{"compound": "ordered Hg0.5Zn0.5Te", "space_group": "P-4m2", "method": "PET-OMat-S (machine-learned potential)", "mean atomic volume [A^3/atom]": 33.1}
{"compound": "cubic antiperovskite Ca3NSb", "system": "lattice parameters set to Ca3NBi values", "method": "DFT (PBEsol)", "CBM effective mass [mₑ]": 0.15}
{"compound": "GeO2TeTi", "space_group": "I4mm", "method": "MACE-MPA-0 (machine-learned potential)", "remark": "doubtful: it relaxed to a cell whose proportions differ from the given one's by over 8%", "Hill shear modulus [GPa]": 11.59, "VRH Young's modulus [GPa]": 32.36, "elastic stiffness c11 [GPa]": 102.3, "elastic stiffness c12 [GPa]": 101.9, "elastic stiffness c13 [GPa]": 21.94, "elastic stiffness c33 [GPa]": 50.26}
{"compound": "ordered ZnS0.5Se0.5", "space_group": "P3m1", "system": "under biaxial strain of +1.2% in the (0001) plane", "method": "PET-OMAD-S (machine-learned potential)", "energy difference ΔE with respect to the unstrained lattice [meV per atom]": 2.519, "average of the two in-plane principal stresses (tension taken as positive) [GPa]": 1.597}
{"compound": "As2B7N2P3", "space_group": "Imm2", "method": "PET-OMat-S (machine-learned potential)", "remark": "without LO-TO splitting", "highest-frequency Γ mode without LO–TO splitting [cm⁻¹]": 882}
{"compound": "corundum-type In2O3", "space_group": "R-3c", "system": "-0.5% biaxial strain in the (10-10) plane", "method": "DFT (PBE)", "remark": "doubtful", "direction-averaged hole mass mh (harmonic mean) [mₑ]": 1.727}
{"compound": "PTa", "space_group": "P-6m2", "method": "WC", "calculated electronic band gap [eV]": 0.00, "measured": "PTa (I41md): band gap 0 eV (metallic, no gap)"}
{"compound": "Te2TiZr6", "space_group": "P-62m", "system": "lattice parameters set to Zr6FeTe2 values", "method": "DFT (PBEsol)", "DOS near EF (about ±0.2 eV) [states/eV per atom]": 0.687}
{"compound": "BiInSe3", "system": "sheet, +0.75% biaxial strain in its plane", "method": "DFT (PBEsol)", "remark": "without LO-TO splitting", "highest-frequency Γ mode without LO–TO splitting [cm⁻¹]": 193}
{"compound": "C", "space_group": "Fd-3m", "method": "WC", "bulk modulus B0 [GPa]": 451, "measured": "bulk modulus 443 GPa (diamond, 298 K)"}
{"compound": "NiPS3", "space_group": "C2/m", "system": "+3% uniaxial deformation along [100]", "method": "PBE+D3(BJ)", "remark": "not the ground state", "mean atomic volume [A^3/atom]": 18.0}
{"compound": "F6PRb", "space_group": "R-3", "method": "GW (G0W0 from PBE)", "calculated smallest valence-to-conduction band gap at the same k-point [eV]": 12.20}
{"compound": "Co2Ni9Pt", "space_group": "P4/mmm", "method": "PET-OMat-S (machine-learned potential)", "Hill shear modulus [GPa]": 91.79, "VRH Young's modulus [GPa]": 238.4, "elastic stiffness c11 [GPa]": 273.5, "elastic stiffness c12 [GPa]": 157.0, "elastic stiffness c13 [GPa]": 161.1, "elastic stiffness c33 [GPa]": 272.3}
{"compound": "In3O6Ti", "space_group": "R3", "method": "DFT (PBEsol)", "bulk modulus B0 [GPa]": 152}
{"compound": "BiNbSe4", "space_group": "Cmmm", "method": "DFT (PBEsol)", "mean atomic volume [A^3/atom]": 28.2}
{"compound": "YSc2InN4", "space_group": "I-4m2", "system": "-2% biaxial strain in the (001) plane", "method": "DFT (PBE)", "mean atomic volume [A^3/atom]": 12.5}